Task: estimate the r²SCAN+rVV10 result for monoclinic SnHfSe₂Te₂ in No. 6 (+2.4% biaxial strain in the (100) plane).
Answer: density of states within about 0.2 eV of the Fermi level 0.276 states/eV per atom and mean in-plane stress, positive in tension 2.137 GPa

Q: What does rev-vdW-DF2 give for monoclinic PtMoTe₄ in No. 10?
A: The volume is 26 Å³/atom.

Task: estimate the MACE-MPA-0 (machine-learned potential) result for orthorhombic CoPdLa₂Si₄ in No. 38.
Answer: volume 19 Å³/atom

Q: What does PBEsol give for monoclinic Ga₂AgNaS₄ in No. 12 (at 1 GPa)?
A: The theoretical smallest direct gap is 1.071 eV.

Q: What does WC give for HfMoSi in Pnma (+2.25% shear strain between [010] and [001])?
A: The density of states within about 0.4 eV of the Fermi level is 0.431 states/eV per atom.

Q: What does LDA give for ε-indium(II) selenide (-2.4% biaxial strain in the (0001) plane, other dimensions held) (remark: without LO-TO splitting)?
A: The highest zone-center phonon is 242 cm-1.
Measurements on unstrained InSe (P-6m2) find a highest zone-centre phonon of 226 cm⁻¹ (Raman scattering).

Task: estimate the PET-OMat-S (machine-learned potential) result for rhombohedral BiCuSe₂ in No. 160.
Answer: lowest optical phonon at the zone centre (negative if imaginary) 20.02 cm⁻¹

Q: What does PBE give for orthorhombic GaCu₂Ag₃Ni₂ in No. 47 (at 9 GPa)?
A: The longest distance from Cu to its first shell of neighbours is 2.730 Å and the change in volume is -6.003 %.

Task: estimate the mBJ result for ZrO2 in Pca21 (+2% biaxial strain in the (100) plane).
Answer: hole mass (harmonic mean over directions) 2.056 m_e

Task: estimate the PBEsol result for monoclinic ZnCdMg₂S₄ in No. 6 (+1.5% biaxial strain in the (010) plane).
Answer: lattice constant a 6.976 Å, lattice constant b 3.916 Å, lattice constant c 7.017 Å, density 3.263 g/cm³, mean distance to the nearest neighbour 2.406 Å and shortest distance from Zn to its first shell of neighbours 2.353 Å

Q: What does rev-vdW-DF2 give for hexagonal MoWSe₄ in No. 187 (+1.6% biaxial strain in the (0001) plane) (remark: without LO-TO splitting)?
A: The highest zone-center phonon is 338 cm-1.

Q: What does PW91 give for KMgSb in P4/nmm?
A: The formation energy is -0.7 eV/atom.

Q: What does AM05 give for rhombohedral Al₂Sc₃N₅ in No. 166 (-4.5% biaxial strain in the (0001) plane)?
A: The volume is 9 Å³/atom.

Q: What does PET-OMat-S (machine-learned potential) give for rhombohedral Al₅P₂As₃ in No. 160?
A: The bulk modulus is 72 GPa.

Q: What does PBEsol give for h-ScN in P63/mmc?
A: The volume is 13 Å³/atom.
Experimentally, ScN (Fm-3m) has a volume of 10.94 Å³/atom (diffraction).

Q: What does r²SCAN+D4 give for trigonal ZnMg₂O₃ in No. 164 (+1.6% uniaxial strain along [0001], other dimensions held)?
A: The static dielectric constant is 14.

Task: estimate the PBE result for palmierite-type Nb₂Ba₃O₈ (+3% uniaxial strain along [1-100]).
Answer: theoretical smallest direct gap 4.607 eV

Task: estimate the PBE result for monoclinic Si₅GeN₈ in No. 6 (+1.5% biaxial strain in the (001) plane, other dimensions held).
Answer: mean distance to the nearest neighbour 1.763 Å, shortest distance from Si to its first shell of neighbours 1.734 Å and longest distance from Si to its first shell of neighbours 1.787 Å

Q: What does PBE+U give for monoclinic Ti₂MnNaF₁₁ in No. 12?
A: The magnetic moment is 0.3 μB/atom.

Task: estimate the PBEsol result for rhombohedral Al₂Ga₂InP₅ in No. 160 (-3% biaxial strain in the (11-20) plane).
Answer: theoretical smallest direct gap 0.982 eV

Task: estimate the HSE06@PBE result for trigonal Be₂MgP₂ in No. 164 (-2.4% uniaxial strain along [11-20], other dimensions held).
Answer: theoretical band gap 1.0 eV

Task: estimate the PBEsol result for monoclinic Y₂Sc₅N₇ in No. 12 (on the lattice of Sc5In2N7).
Answer: mean distance to the nearest neighbour 2.220 Å and mean distance from the Y site to its 6 nearest neighbours 2.320 Å

Task: estimate the r2SCAN result for Hf2Ti2CN3 in R3m.
Answer: density 9.760 g/cm³, mean distance to the nearest neighbour 2.191 Å, lattice constant a 3.131 Å, lattice constant c 30.47 Å and mean distance from the Hf site to its 6 nearest neighbours 2.232 Å

Q: What does PBEsol give for tetragonal PtCo₂Nb in No. 123 (on the lattice of NbCo2Ni)?
A: The density of states within about 0.2 eV of the Fermi level is 0.619 states/eV per atom, the mean Fermi velocity is 3.037 10⁵ m/s, the spin polarisation near the Fermi level is -9.07 % and the largest spin moment on one atom is 0.316 μB.

Task: estimate the BLYP result for hexagonal CuNi₃ in No. 187.
Answer: density of states within about 0.2 eV of the Fermi level 1.471 states/eV per atom, mean Fermi velocity 2.185 10⁵ m/s, spin polarisation near the Fermi level -75.47 % and largest spin moment on one atom 0.658 μB

Task: estimate the PET-OMat-S (machine-learned potential) result for diopside (CaMgSi2O6) in C2/c (+2% biaxial strain in the (001) plane).
Answer: energy relative to the unstrained cell 5.224 meV/atom and mean in-plane stress, positive in tension 3.413 GPa

Q: What does WC give for tetragonal PdCoFe in No. 107?
A: The theoretical band gap is 0.0 eV.

Q: What does optB88-vdW give for hexagonal WSeTe in No. 186?
A: The lowest optical phonon at the zone centre (negative if imaginary) is 18.97 cm⁻¹.

Q: What does rev-vdW-DF2 give for monoclinic AlBN₂ in No. 8 (at 12 GPa)?
A: The theoretical band gap is 2.0 eV.

Task: estimate the PBEsol result for ScAlN2 in P3m1.
Answer: lowest optical phonon at the zone centre (negative if imaginary) 207.1 cm⁻¹, mean electronic relative permittivity 5.936, long-wavelength refractive index (mean over directions) 2.436 and birefringence (extraordinary less ordinary index) -0.002

Task: estimate the AM05 result for tetragonal PtTaSi₂ in No. 123.
Answer: theoretical band gap 0.0 eV

Q: What does r2SCAN give for rhombohedral BiSn₅ in No. 166?
A: The density of states within about 0.2 eV of the Fermi level is 0.417 states/eV per atom.